First-principles data

formula; space group; method; E_form [eV atom⁻¹]; observed
ZnCrF6; R-3; r2SCAN+U; -2.64; -
K3Tb(PO4)2; P21/m; r²SCAN; -2.83; -
Ba2Y(CO3)2F3; Pbcn; r²SCAN; -3.05; -
La3TaO7; P-1; r²SCAN; -3.64; -
MgHgSi2As4; I-4; r²SCAN; -0.24; -
Ca2V2O7(O2); C2/c; r²SCAN; -2.52; -
Cs2TlNbS4; C2/m; r2SCAN+rVV10; -1.27; -
CdBeSe2; Pna21; r²SCAN; -0.83; -
lanthanum oxybromide (LaOBr); P4/nmm; r²SCAN; -3.29; -
NaH6TeO6F; R3; r2SCAN+rVV10; -1.33; -
RbUO3; Pm-3m; r2SCAN+U; -3.16; formation enthalpy = -1521 kJ/mol, or -3.153 eV/atom (298.15 K, solution calorimetry)
AgB4O6F; C2; r2SCAN+rVV10; -2.36; -
KLi6IrO6; R-3m; r²SCAN; -1.76; -
double perovskite Sr2CdTeO6; -; r²SCAN; -2.17; -
Ba3Sc2O5Se; P4/mmm; r²SCAN; -3.26; -
ZnMnCr4Se8; F-43m; r²SCAN; -0.88; -